First-principles data

Formula & Space group & measured & Method & Remark & Formation energy from the elements [eV per atom] \\
\hline
orthorhombic cesium lead iodide (CsPbI$_{3}$) & Cmcm & CsPbI3 (Pnma): formation enthalpy -538.9 kJ/mol (solution calorimetry in DMSO) & AM05 & - & -1.4 \\
cubic molybdenum rhenium iridium germanide (MoReIrGe) & F$\bar{4}$3m & - & rev-vdW-DF2 & - & 0.3 \\
LiAgPb2S3 & Cm & - & HSE06 & - & -0.6 \\
SrMgO4 & C2 & - & RPA@r²SCAN & - & -1.9 \\
orthorhombic In$_{4}$BP$_{4}$Sb & Imm2 & - & r²SCAN+rVV10 & doubtful: it includes the strain energy of another functional's geometry & 0.0 \\
tetragonal Hf-Fe-Ga compound Hf$_{4}$FeGa & P4/mcc & - & HSE06 & - & -0.1 \\
MnIn2Al6 & P-62c & - & HSE06 & doubtful: it includes the strain energy of another functional's geometry & 0.1 \\
Ba2Pd2TeSeO12 & C2 & - & GGA-PBEsol & - & -1.4 \\
orthorhombic lutetium iron arsenide (Lu$_{2}$FeAs$_{2}$) & Cmc2$_{1}$ & - & GGA-PBE & - & -0.9 \\
orthorhombic Ta-Nb-Ni-Al compound TaNbNiAl$_{5}$ & Pmm2 & - & r²SCAN & - & -0.4 \\
hexagonal Sr-Li-Bi compound SrLiBi & P$\bar{6}$m2 & - & RPA@r²SCAN & - & -0.9 \\
tetragonal Ti-Co-Al compound TiCo$_{4}$Al$_{5}$ & P4/mmm & - & MACE-MPA-0 (machine-learned potential) & - & -0.6 \\
CoCu4In3 & P3m1 & - & MACE-MPA-0 (machine-learned potential) & - & 0.3 \\
monoclinic Zr$_{3}$PtS$_{6}$Se$_{2}$ & C2/m & - & LDA & doubtful: it includes the strain energy of another functional's geometry & -1.3 \\
WMo2TiSe8 & P3m1 & - & SevenNet-0 (machine-learned potential) & doubtful: it includes the strain energy of another functional's geometry & -0.8 \\
tetragonal Mn-Ru-Pt-Ni compound MnRu$_{2}$PtNi$_{4}$ & P4/mmm & - & mBEEF & doubtful: it includes the strain energy of another functional's geometry & 0.1 \\